compound & space group & method & remark & volume per atom [Å³/atom] & experiment \\
\hline
Mn$_{2}$AlSi & P4/mmm & r2SCAN+rVV10 & - & 11.6 & - \\
Cd$_{3}$S$_{2}$Se & Cc & Stillinger-Weber (force field) & - & 25.8 & - \\
CaCdZn2 & P21/m & r2SCAN & - & 20.9 & - \\
SrCa5Ga4P8 & C2 & r2SCAN & - & 22.8 & - \\
FePt$_{2}$Mn & Cmmm & MACE-MPA-0 (machine-learned potential) & - & 14.4 & - \\
BaCaTe$_{4}$ & P4/nbm & r2SCAN & - & 35.4 & - \\
Sc$_{2}$NbVO$_{8}$ & Amm2 & GAM & - & 14.2 & - \\
Ti$_{4}$InC$_{2}$P & P$\bar{6}$m2 & r2SCAN & - & 13.8 & - \\
La$_{2}$YIn$_{3}$Se$_{6}$ & C2/m & HSE06 & - & 30.8 & - \\
TaCo$_{2}$Al$_{5}$ & I4/mmm & EAM (force field) & doubtful: it relaxed to a cell whose proportions differ from the given one's by over 8% & 15.1 & - \\
NbSn2 & Fddd & PET-MAD-S 1.6 (machine-learned potential) & - & 22.4 & volume 22.12 Å³/atom (diffraction) \\
MnSe$_{2}$O$_{5}$ & C2/c & r2SCAN & - & 14.1 & MnSe2O5 (Pbcn): volume 14.21 Å³/atom (diffraction) \\
Rh3Cu & R-3m & r2SCAN & - & 13.3 & - \\
MgSc$_{2}$SnO$_{6}$ & P$\bar{3}$m1 & r2SCAN & - & 12.3 & - \\
Rb$_{4}$PtAs$_{2}$ & R$\bar{3}$m & PBEsol & - & 38.8 & - \\
InNO2 & P3121 & PBEsol & - & 14.8 & - \\
RuNi$_{8}$ & I4/mmm & MACE-MPA-0 (machine-learned potential) & - & 11.3 & - \\
InAlPAs & Cm & r2SCAN & - & 24.1 & - \\
Y4CBi2 & Fmmm & HSE06 & - & 26.5 & - \\
Sb$_{2}$ScAlO$_{6}$ & R3m & OFR2 & - & 12.9 & - \\
Mg$_{4}$Au$_{3}$As & R$\bar{3}$m & PET-MAD-S 1.6 (machine-learned potential) & - & 18.1 & - \\
GdNbO$_{4}$ & I4$_{1}$/amd & SevenNet-0 (machine-learned potential) & - & 15.6 & - \\
HgSe & Cm & r2SCAN & - & 29.7 & HgSe (F-43m): volume 28.07 Å³/atom (diffraction) \\
LuSn$_{2}$ & Cmcm & PET-MAD-S 1.6 (machine-learned potential) & - & 24.8 & - \\